Simulation summary

Pb2SnS2Te (P3m1), neutral S interstitial, 36-atom cell, from the pure elements / PET-OMat-S (machine-learned potential) / E_form 0.7 eV
CoNi2Sn4 (R-3m), Fe substituting for Ni, 1 in 8 / HSE12s (remark: doubtful) / total magnetic moment per cell 12.8 μB
tetragonal La2Ga2Sn (P4/mbm) / r2SCAN+SOC / DOS near E_F (about ±0.4 eV) 0.525 states/eV per atom
Mg2ZnN2 (I4/mmm), (110) surface, 13.3 Å film / r2SCAN meta-GGA / conduction band minimum below the vacuum level 3.3 eV
orthorhombic MgVO3 (Cmcm), Ru_V defect, 1/6 substitution / AK13 / total magnetic moment per cell 7 μB / largest atomic spin magnetic moment 1.394 μB
hexagonal Pd2Sn3 (P63/mmc), (0001) surface, 19.5 Å thick layer / DFT (PBEsol) / DOS near E_F (about ±0.2 eV) 0.437 states/eV per atom
monoclinic Cu3AgZn2Si2S8 (C2) / DFT (PBEsol) / cell volume per atom 18 Å³/atom
cubic SrMgRh4 (F-43m), V_Sr^{×} defect, 24-atom simulation cell, with respect to the elemental phases / r2SCAN+D3(BJ)-ATM / E_form 2.8 eV
Ca2Pt4GaSi3 (P-4m2), neutral H interstitial, 40-atom cell, from the pure elements / r2SCAN+SOC (remark: doubtful: it includes the strain energy of another functional's geometry) / E_form 0.4 eV
rhombohedral CoRhF6 (R-3) / DFT (PBEsol) / theoretical energy band gap 0.0 eV
orthorhombic TaWSi (Ima2), (010) surface, 9.0 Å thick layer / r2SCAN meta-GGA / avg. NN distance r_NN 2.542 Å / distance between the top and bottom atomic planes of the slab 7.576 Å / shortest interatomic distance d_min 2.424 Å
cubic Ca3MgN (Pm-3m), Pb_Mg defect, 1/8 substitution / r2SCAN meta-GGA / a 4.987 Å / mean distance between the dopant and its 12 nearest neighbours 3.493 Å / relative change in mean atomic volume -0.811 %
cubic Ta2NbRu (Fm-3m) / r2SCAN meta-GGA / a 6.423 Å / ρ_calc 13.93 g/cm^3 / avg. NN distance r_NN 2.781 Å / shortest interatomic distance d_min 2.781 Å
orthorhombic Zn2NBr (Pna21), (100) surface, 15.5 Å thick layer / HISS+SOC / theoretical energy band gap 3.3 eV [experimental value: bulk Zn2NBr (Pna21): band gap = 3.28 eV]
triclinic Au2Cu13 (P-1) / BEEF-vdW / DOS near E_F (about ±0.4 eV) 0.278 states/eV per atom
tetragonal nickel diselenide (I41/amd) / PBEsol+DMFT / max. long-lived d moment (PM state) 0.057 μB / maximum instantaneous local moment of a d shell 1.095 μB / mass enhancement factor 1.104
rhombohedral HfTeHI (R3m), V_I^{×} defect, 28 atoms/cell / r2SCAN+D3(BJ)-ATM (remark: doubtful: the moment doesn't fit the electron count, so bands are partly filled on this k-mesh) / total magnetic moment per cell 0.852 μB / largest atomic spin magnetic moment 0.046 μB
8H-ZnS (P63mc), Ti substituting for Zn (site 4 of 4), 1 in 24 / HSE06 hybrid DFT / a 3.846 Å / unit-cell edge length c 25.14 Å / mean distance between the dopant and its 4 nearest neighbours 2.456 Å / relative change in mean atomic volume 0.827 %
monoclinic FePd8Ni2 (C2/m) / EAM (force field) / Hill-averaged shear modulus G_H 52.27 GPa / E_Hill 143.4 GPa / ω_max(Γ) of the simulation cell 217.5 cm-1 / VRH Poisson's ratio 0.372 / polycrystalline P-wave velocity 4.807 km s⁻¹ / polycrystalline transverse sound velocity 2.170 km s⁻¹
monoclinic V2MoTe6 (C2/m), sheet, 2 layers thick / DFT-LDA / theoretical energy band gap 0.0 eV
orthorhombic NbCo3 (Pmmn) / DFT (PBEsol) / heat of formation -0.2 eV atom⁻¹ [experimental value: NbCo3 (phase not stated): formation enthalpy = -14.1 kcal/mol (298 K)]
monoclinic NiAuTe4 (P2/m), H_i^{×} defect, 24-atom simulation cell, with respect to the elemental phases / DFT (PBEsol) / E_form 0.6 eV
cubic TaW7 (Pm-3), Hf_Ta defect, 1/8 substitution / r2SCAN+SOC / energy of substitution 0.9 eV
hexagonal PdAuAg6 (P-6m2), Ag_i^{×} defect, 24 atoms/cell / r2SCAN+SOC / DOS near E_F (about ±0.4 eV) 0.263 states/eV per atom
scheelite yttrium orthoniobate, Sb_Y defect, 1/8 substitution / PET-OMAD-S+D3(BJ) (machine-learned potential) (remark: doubtful: the cell's symmetry or starting geometry may have kept it from a lower structure) / energy of substitution 7.1 eV
orthorhombic Sc5Co2Ag (Fmmm) / TASK / DOS near E_F (about ±0.4 eV) 0.865 states/eV per atom
trigonal Zr2Sn2PtS10 (P-3m1), Li_i^{×} defect, 45 atoms/cell / r2SCAN+D3(BJ) / largest displacement magnitude among host-lattice atoms 0.228 Å
tetragonal MgZr3 (P4/mmm), Hf_Zr defect (next to 12 Zr), 1/27 substitution / DFT (PBEsol) / energy of substitution -0.1 eV
orthorhombic VTe5 (Cmcm), sheet, 2 layers thick / r2SCAN+D3(BJ) (remark: doubtful: the k-mesh, or the interpolation on it, may be too coarse) / work function φ 4.5 eV
monoclinic InAlPAs (Cm), (010) surface, 8.2 Å thick layer / DFT (PBEsol) / surface energy per unit area 0.7 J/m2
Sr3Mg2Cu2As4 (P-3m1) / DFT (PBEsol) / Hill-averaged shear modulus G_H 41.78 GPa / E_Hill 101.1 GPa / stiffness matrix element C11 127.1 GPa / stiffness matrix element C12 36.43 GPa
hexagonal WMn2 (P63/mmc), Fe_Mn defect (site 1 of 2), 1/24 substitution / r2SCAN+SOC / DOS near E_F (about ±0.4 eV) 1.152 states/eV per atom